With PBEsol, we obtain for TiNbSi₄ (No. 2) a formation energy of -0.58 eV/atom. Calculations on wurtzite boron arsenide with LDA yield a cell volume per atom of 13.3 A^3/atom. When BAs (F-43m) is measured, the volume is 13.63 Å³/atom (diffraction). With PBEsol, we obtain for BaCaCu (No. 107) a formation energy of 0.04 eV/atom. With HSE06, we obtain for Heusler-type trimanganese silicide a calculated bandgap energy of 0.00 eV. In the lab, it shows a band gap of 0 eV (a metal, no gap). Calculations on TaMo2N3 (Amm2) with BLYP (remark: doubtful: it includes the strain energy of another functional's geometry) yield a formation energy of -0.67 eV/atom. With HSE06, we obtain for Cd₅STe₄ (No. 160) (-0.8% uniaxial deformation along [11̄00]) a cell volume per atom of 33.2 A^3/atom. With r2SCAN+D3(BJ), we obtain for orthorhombic copper germanate (-1% uniaxial deformation along [010]) (remark: not the ground state) a largest atomic spin magnetic moment of 0.713 μB, a strain energy Es of 1.189 meV per atom and an applied uniaxial stress (σ > 0 for tension) of -3.241 GPa. Calculations on AgBiF₄ (No. 141) with PBEsol yield a cell volume per atom of 15.0 A^3/atom. With r2SCAN, we obtain for RbLiHgTe2 (I-4m2) a density ρ of 5.587 g cm⁻³, an average nearest-neighbor distance of 3.079 angstrom, a lattice constant a of 4.601 angstrom, a cell length c of 15.39 angstrom and a mean bond length between the Hg site and its 4 nearest neighbours of 2.877 angstrom. With PBEsol+D3, we obtain for Zn4SeSPo2 (I-4) (+2% uniaxial strain along [110]) a strain energy Es of 1.961 meV per atom and an applied uniaxial stress (σ > 0 for tension) of 1.091 GPa. Calculations on LaSc₂Ga₂N₅ (No. 166) with r2SCAN yield a calculated smallest valence-to-conduction band gap at the same k-point of 1.049 eV. With PBEsol, we obtain for Mg₂LaTaO₆ (No. 148) (remark: doubtful) a directional harmonic mean hole mass ⟨1/mh*⟩⁻¹ of 1.683 mₑ. Calculations on K₂TiTaO₆ (No. 225) with SCAN+rVV10 yield a formation energy of -2.79 eV/atom. With r2SCAN+rVV10, we obtain for NiInSn (No. 46) a formation energy of -0.14 eV/atom. Calculations on RbNaMg2As2 (P4mm) with r2SCAN yield a density ρ of 3.146 g cm⁻³, an average nearest-neighbor distance of 2.917 angstrom, a lattice constant a of 4.472 angstrom, a cell length c of 8.100 angstrom and a mean bond length between the Rb site and its 13 nearest neighbours of 3.787 angstrom. With PBEsol, we obtain for Cs₂Mg₂PSb (No. 99) a cell volume per atom of 31.7 A^3/atom.